First-principles data

## SbPO$_4$ [P2$_1$/m]
DD-r2SCANH with spin-orbit coupling results
calculated VBM–CBM gap: 6.82 eV

## Th$_7$Ni$_3$ [P6$_3$mc]
r2SCAN results
calculated VBM–CBM gap: 0.00 eV
experimental value: band gap 0 eV (a metal, no gap)

## alpha-SnSe [Pnma]
optB86b-vdW results
calculated VBM–CBM gap: 0.51 eV
experimental value: band gap 0.9 eV (approximate)

## Pt$_3$Al$_5$Si [C2/c]
r2SCAN results
calculated VBM–CBM gap: 0.00 eV

## MoB2C [R-3m]
r2SCAN results
calculated VBM–CBM gap: 0.00 eV

## VCrSi$_4$ [Cmmm]
r2SCAN results
calculated VBM–CBM gap: 0.00 eV

## NaYIr4 [F-43m]
r2SCAN results
calculated VBM–CBM gap: 0.00 eV

## Mg3Si2O5(OH)4 [P31m]
HSE06 results
calculated VBM–CBM gap: 6.28 eV

## K$_2$Ag$_2$SnTe$_4$ [Fmm2]
HSE06 results
calculated VBM–CBM gap: 0.99 eV

## Mg$_4$Nb$_2$O$_9$ [P$\bar{3}$c1]
HSE06 results
calculated VBM–CBM gap: 5.27 eV

## NaH$_3$S$_2$ [C2/m]
r2SCAN+rVV10 results
calculated VBM–CBM gap: 3.84 eV

## CdSb$_2$O$_6$ [P$\bar{3}$1m]
HSE06 results
calculated VBM–CBM gap: 3.63 eV
experimental value: optical gap 3.48 eV (at an unstated temperature, from a diffuse-reflectance Tauc plot, on a powder)

## NaBO$_2$ [I$\bar{4}$2d]
HSE06 results
calculated VBM–CBM gap: 8.14 eV

## MgMn2As2 [P-3m1]
HSE06 results
calculated VBM–CBM gap: 1.50 eV

## NiTa$_2$Se$_5$ [Cmcm]
r2SCAN+rVV10 results
calculated VBM–CBM gap: 0.00 eV

## RaSCl6 [R-3m]
r2SCAN+rVV10 results
calculated VBM–CBM gap: 2.00 eV